We ran SevenNet-0 (machine-learned potential) on LaYOs$_4$ (space group F-43m, #216) and found that its average volume per atom is 18.8 A^3/atom.
When monoclinic Sb2OSSe (space group C2/m, #12) is calculated with GGA-PBEsol, the electron band mass is 0.25 m₀.
When MgInAlTe$_4$ (space group I-4, #82) (-1% [100] uniaxial strain) is calculated with PBE0-1/3, the calculated bandgap is 3.31 eV.
In the lab, SrAuSb (P63/mmc) shows a volume of 27.40 Å³/atom (diffraction). When SrAuSb (space group Amm2, #38) is calculated with r²SCAN, the average volume per atom is 28.7 A^3/atom.
When Cd6Zn2SSe7 (space group P3m1) (+3% biaxial strain in the (0001) plane) is calculated with Stillinger-Weber (force field), the average volume per atom is 27.0 A^3/atom.
We ran r2SCAN+rVV10 on In$_5$PSb$_4$ (space group I-4, #82) (remark: doubtful: the gap is so narrow that the bands may be inverted) and found that its electron band mass is 0.02 m₀.
We ran r²SCAN on Ba$_4$SeTe$_3$ (space group Pmmm, #47) and found that its average volume per atom is 42.2 A^3/atom.
We ran r²SCAN on TiCu$_2$Al (space group Fm-3m, #225) (+3% [110] uniaxial strain, lateral dimensions fixed) and found that its average nearest-neighbor distance is 2.586 Å, its minimum first-shell coordination distance d$_{min}$ of Cu is 2.582 Å and its maximum first-shell bond length around copper is 2.649 Å.
Experimentally, CaCuSb (P63/mmc) has a volume of 23.29 Å³/atom (diffraction). When CaCuSb (space group P4/nmm, #129) is calculated with SevenNet-l3i5 (machine-learned potential), the average volume per atom is 23.3 A^3/atom.
We ran GGA-PBEsol on LaZr$_3$ (space group P-6m2, #187) and found that its direction-averaged ρλ is 13.37 10⁻¹⁶ Ω m², its ρλ perpendicular to the c-axis is 13.06 10⁻¹⁶ Ω m², its out-of-plane (c-axis) ρλ product is 14.03 10⁻¹⁶ Ω m², its Poisson's ratio (Hill) is 0.345, its v$_L$ (polycrystal) is 3.852 km s⁻¹ and its polycrystalline transverse sound velocity is 1.875 km s⁻¹.
When MgCaO$_2$ (space group R-3m, #166) (biaxial ε$_∥$ = -1.6%, (0001) plane) is calculated with SevenNet-l3i5 (machine-learned potential), the average volume per atom is 11.5 A^3/atom.
When LaRuZnB$_2$ (space group I-4m2, #119) is calculated with GGA-PBEsol, the ΔH$_f$ is -0.15 eV/atom.
When SrInF$_6$ (space group Fm-3m, #225) is calculated with PET-MAD-S 1.6 (machine-learned potential), the polycrystalline shear modulus in the Voigt-Reuss-Hill approximation is 15.06 GPa, the Young's modulus (Voigt–Reuss–Hill average) is 40.69 GPa, the stiffness matrix element C11 is 114.3 GPa, the stiffness matrix element C12 is 10.93 GPa, the stiffness matrix element C44 is 4.34 GPa and the Poisson's ratio (Hill) is 0.351.
When Cs$_2$Na$_2$HgAs$_2$ (space group R-3m, #166) is calculated with DFT-LDA (remark: without LO-TO splitting), the highest-frequency Γ mode without LO–TO splitting is 270 cm^-1.
When ZnSiN$_2$ (space group R3m, #160) (biaxial ε$_∥$ = -0.5%, (10-10) plane) is calculated with rev-vdW-DF2, the E$_{strained}$ − E$_{unstrained}$ is 0.601 meV atom⁻¹ and the average in-plane normal stress (+ tensile, − compressive) is -1.761 GPa.
When Ca$_4$N$_2$HI (space group R-3m, #166) is calculated with optB88-vdW, the ΔH$_f$ is -1.26 eV/atom.